Calculated properties

Crystal  Space group  Case  experimental value  Method  Remark  Result
chalcopyrite CuInS2  -  pressurized to 4.5 GPa  CuInS2 (I-42d) at ambient pressure: band gap 1.53 eV (bulk)  r²SCAN  -  calculated smallest direct gap 0.559 eV
MgB2GeN4  I-42m  at 8 GPa  -  M06-2X  -  calculated smallest direct gap 7.374 eV
KS  Immm, no. 71  -  -  mBJ  -  calculated smallest direct gap 3.494 eV
Sr4Br3Cl5  Pm  -  -  HSE  -  calculated smallest direct gap 6.174 eV
MgCdZnO3  P3m1  +0.75% uniaxial strain along [1-100]  -  r2SCAN-L  -  calculated smallest direct gap 0.731 eV
Ti4Ni4In2BiSb  I-4, no. 82  (001) plane strained biaxially by -1.5%  -  HSE  -  calculated smallest direct gap 0.557 eV; strain energy 6.374 meV/atom; average in-plane stress (tensile positive) -4.019 GPa
zinc-blende Si0.5Ge0.5  F-43m, no. 216  (110) plane strained biaxially by +2.4%  -  GFN1-xTB (tight binding)  -  calculated smallest direct gap 1.659 eV
RbSc2Cl7  Cmmm, no. 65  (001) plane strained biaxially by +1.5%  -  HSE  -  calculated smallest direct gap 3.878 eV
LiCd2GaS4  I-42m  on the lattice of LiZn2GaS4  -  r2SCAN+D4  -  calculated smallest direct gap 2.926 eV
RbPt2Se3  R-3m, no. 166  -  -  HSE  -  calculated smallest direct gap 1.794 eV
InGa2P3  I-4m2  +3% biaxial strain in the (001) plane  -  DFT-LDA  -  calculated smallest direct gap 0.825 eV
Ti2Si3C5  P3m1, no. 156  -  -  HSE  -  calculated smallest direct gap 1.485 eV; hole eff. mass (directional harmonic avg.) 0.594 m_e
Al4P3As  R3m  at 8 GPa  -  LAK  -  calculated smallest direct gap 2.939 eV
Rb2AuCuSe2  C2/m, no. 12  -  -  HISS  -  calculated smallest direct gap 2.674 eV
Ba2GaO3Cl  P4/nmm, no. 129  -  -  evGW0@r2SCAN  -  calculated smallest direct gap 4.102 eV
ordered Hg0.5Mg0.5Se  Pmc2_1, no. 26  -  -  r2SCAN0  -  calculated smallest direct gap 2.456 eV
ordered Mg0.4Cd0.2Zn0.4S  I-4m2, no. 119  -  -  DFT-LDA  -  calculated smallest direct gap 2.006 eV
SrCaZnTeO6  Cm, no. 8  -  -  HSEsol+SOC  -  calculated smallest direct gap 4.003 eV; isotropic shear modulus μ (Hill approximation) 37.05 GPa; Hill-averaged Young's modulus 102.8 GPa; VRH Poisson's ratio 0.386; aggregate compressional wave velocity V_P 5.867 km s⁻¹; polycrystalline shear wave velocity 2.524 km s⁻¹
GeSi2  I4_1/amd, no. 141  -  -  r²SCAN  -  calculated smallest direct gap 0.657 eV
Ga2AlN3  P3m1  +3% uniaxial strain along [0001]  Ga2AlN3 (alloy, P63mc): band gap 4.09 eV (film, photoluminescence peak)  HSE  -  calculated smallest direct gap 3.346 eV
ilmenite-type ZnTiO3  R-3, no. 148  (0001) plane strained biaxially by +2.4%  unstrained ZnTiO3 (R-3): band gap 3.1 eV  HISS  -  calculated smallest direct gap 5.484 eV
ordered Cs1.5Rb0.5NaAs  P3m1, no. 156  lattice fixed to that of Cs3RbNa2P2  -  HSE  doubtful: it relaxed to a cell whose proportions differ from the given one's by over 8%  calculated smallest direct gap 0.631 eV
kesterite Ag2ZnSiS4  -  ε_[110] = -0.8%, uniaxial  unstrained Ag2ZnSiS4 (Pc): optical gap 3.28 eV (at an unstated temperature, by diffuse reflectance spectroscopy)  GGA-PBEsol  -  calculated smallest direct gap 1.665 eV
alpha-ZnP2  P4_32_12, no. 96  ε_[001] = -2.25%, uniaxial  unstrained ZnP2 (P43212): smallest direct gap 2.46 eV (at an unstated temperature)  EV93  -  calculated smallest direct gap 1.610 eV